Simulation summary

At the PBE+D3(BJ) level, ordered InP0.75As0.25 (Amm2, orthorhombic) (remark: without LO-TO splitting) shows a highest phonon wavenumber at q = 0 (without LO–TO splitting) of 318 1/cm. According to PET-OMat-S (machine-learned potential), ordered GeS0.4Se0.4Te0.2 (R-3m, rhombohedral) (remark: without LO-TO splitting) has a highest phonon wavenumber at q = 0 (without LO–TO splitting) of 234 1/cm. According to PBE, Ge2 Ti1 V1 (Pmm2, orthorhombic) (remark: without LO-TO splitting) has a highest phonon wavenumber at q = 0 (without LO–TO splitting) of 332 1/cm. According to MACE-MPA-0 (machine-learned potential), tantalum phosphide (P63/mmc, hexagonal) (remark: without LO-TO splitting) has a highest phonon wavenumber at q = 0 (without LO–TO splitting) of 378 1/cm. When TaP (non-centrosymmetric body-centred tetragonal (NbAs type), I41md) is measured, the highest zone-centre phonon is 410.9 cm⁻¹ (single crystal, 300 K, polarized micro-Raman). At the PBE level, SnSi4Ge5 (I-4m2) (remark: without LO-TO splitting) shows a highest phonon wavenumber at q = 0 (without LO–TO splitting) of 385 1/cm. At the PBEsol level, a two-dimensional crystal of molybdenum diselenide (uniaxially strained in-plane by +1.2%, normal to a shortest lattice vector) (remark: without LO-TO splitting) shows a highest phonon wavenumber at q = 0 (without LO–TO splitting) of 354 1/cm. At the Tersoff (force field) level, SiGe (P3m1) (+1.5% biaxial strain in the (0001) plane) (remark: without LO-TO splitting) shows a highest phonon wavenumber at q = 0 (without LO–TO splitting) of 497 1/cm. In experiments on Si0.5Ge0.5 (diamond-type random alloy, Fd-3m), the highest zone-centre phonon is 490 cm⁻¹ (film, 300 K, Raman scattering). At the SevenNet-l3i5 (machine-learned potential) level, CdGePBi (R3m) (remark: without LO-TO splitting) shows a highest phonon wavenumber at q = 0 (without LO–TO splitting) of 362 1/cm. According to PBE, MgCd2SSe2 (Imm2) (-3.6% biaxial strain in the (001) plane) (remark: without LO-TO splitting) has a highest phonon wavenumber at q = 0 (without LO–TO splitting) of 324 1/cm. At the PBEsol level, As1 Bi1 Ca3 (Pm-3m, cubic) (remark: without LO-TO splitting) shows a highest phonon wavenumber at q = 0 (without LO–TO splitting) of 308 1/cm. According to PET-OMat-S (machine-learned potential), ordered CdS0.5Te0.5 (P63mc, hexagonal) (remark: without LO-TO splitting) has a highest phonon wavenumber at q = 0 (without LO–TO splitting) of 269 1/cm. At the MACE-MPA-0+D3(BJ) (machine-learned potential) level, half-Heusler TiNiGe (F-43m) (remark: without LO-TO splitting) shows a highest phonon wavenumber at q = 0 (without LO–TO splitting) of 251 1/cm. At the PET-OMat-S (machine-learned potential) level, Co1 Th1 Zn4 (Cmcm, orthorhombic) (remark: without LO-TO splitting) shows a highest phonon wavenumber at q = 0 (without LO–TO splitting) of 239 1/cm. According to PBEsol+D3, CaMg2Bi2 (P-3m1) (remark: without LO-TO splitting) has a highest phonon wavenumber at q = 0 (without LO–TO splitting) of 237 1/cm. According to r2SCAN, a sheet of SnTe (remark: without LO-TO splitting) has a highest phonon wavenumber at q = 0 (without LO–TO splitting) of 162 1/cm. At the SevenNet-0 (machine-learned potential) level, Cr2 Cu1 In1 Se6 (R3, rhombohedral) (remark: doubtful: it relaxed to a cell whose proportions differ from the given one's by over 8%; without LO-TO splitting) shows a highest phonon wavenumber at q = 0 (without LO–TO splitting) of 221 1/cm. At the MACE-MPA-0 (machine-learned potential) level, O4 Y2 Zn1 (R3m, rhombohedral) (remark: without LO-TO splitting) shows a highest phonon wavenumber at q = 0 (without LO–TO splitting) of 576 1/cm. According to PBE, lanthanum monoselenide (Fm-3m, cubic) (at the lattice parameters of LaS) (remark: without LO-TO splitting) has a highest phonon wavenumber at q = 0 (without LO–TO splitting) of 215 1/cm. According to PBEsol, Co1 Ru1 Si2 (P4/mmm, tetragonal) (remark: without LO-TO splitting) has a highest phonon wavenumber at q = 0 (without LO–TO splitting) of 468 1/cm. At the MACE-MPA-0 (machine-learned potential) level, Cs1 Se1 Te1 Ti1 (Pmm2, orthorhombic) (remark: without LO-TO splitting) shows a highest phonon wavenumber at q = 0 (without LO–TO splitting) of 184 1/cm. At the MACE-MPA-0+D3(BJ) (machine-learned potential) level, YSc4In2N7 (Cm) (remark: without LO-TO splitting) shows a highest phonon wavenumber at q = 0 (without LO–TO splitting) of 598 1/cm. At the PBE level, Ag1 Li2 P1 (P63/mmc, hexagonal) (remark: without LO-TO splitting) shows a highest phonon wavenumber at q = 0 (without LO–TO splitting) of 435 1/cm. According to vdW-DF, Hf1 O4 Sn1 (Cmmm, orthorhombic) (+1% strain applied along the [001] axis) (remark: without LO-TO splitting) has a highest phonon wavenumber at q = 0 (without LO–TO splitting) of 716 1/cm. According to PET-MAD-S 1.6 (machine-learned potential), ordered Sn0.2Si0.8C (R3m, rhombohedral) (remark: without LO-TO splitting) has a highest phonon wavenumber at q = 0 (without LO–TO splitting) of 931 1/cm. According to PBEsol, magnesium oxide (P42/mnm, tetragonal) (remark: without LO-TO splitting) has a highest phonon wavenumber at q = 0 (without LO–TO splitting) of 608 1/cm. When MgO (rocksalt, Fm-3m) is measured, the highest zone-centre phonon is 396 cm⁻¹ (single crystal, 300 K, infrared spectroscopic ellipsometry). According to MACE-MPA-0+D3(BJ) (machine-learned potential), ordered ZnSn0.5Ge0.5O3 (R3, rhombohedral) (remark: without LO-TO splitting) has a highest phonon wavenumber at q = 0 (without LO–TO splitting) of 685 1/cm. According to PBEsol, rutile magnesium fluoride (P42/mnm, tetragonal) ((001) in-plane biaxial strain of +1%, no out-of-plane cell relaxation) (remark: without LO-TO splitting) has a highest phonon wavenumber at q = 0 (without LO–TO splitting) of 490 1/cm. As measured, unstrained MgF2 (P42/mnm) has a highest zone-centre phonon of 515 cm⁻¹ (polarized Raman scattering at room temperature). According to PET-OMAD-S (machine-learned potential), CuPt-type In0.5Ga0.5As (biaxial ε∥ = -1.5%, (0001) plane) (remark: without LO-TO splitting) has a highest phonon wavenumber at q = 0 (without LO–TO splitting) of 244 1/cm. At the LDA level, rocksalt aluminum antimonide (Fm-3m, cubic) (remark: without LO-TO splitting) shows a highest phonon wavenumber at q = 0 (without LO–TO splitting) of 180 1/cm. When AlSb (F-43m) is measured, the highest zone-centre phonon is 319 cm⁻¹ (infrared reststrahlen reflectivity). At the PBEsol level, Al1 N1 P1 Sb1 (P3m1, trigonal) (at the lattice parameters of GaAlNP) (remark: without LO-TO splitting) shows a highest phonon wavenumber at q = 0 (without LO–TO splitting) of 703 1/cm. At the LDA level, Al2 Rh1 (Fm-3m, cubic) (remark: without LO-TO splitting) shows a highest phonon wavenumber at q = 0 (without LO–TO splitting) of 315 1/cm. According to PET-MAD-S 1.6 (machine-learned potential), Li3AgB4C4 (P2/m) (remark: without LO-TO splitting) has a highest phonon wavenumber at q = 0 (without LO–TO splitting) of 1038 1/cm.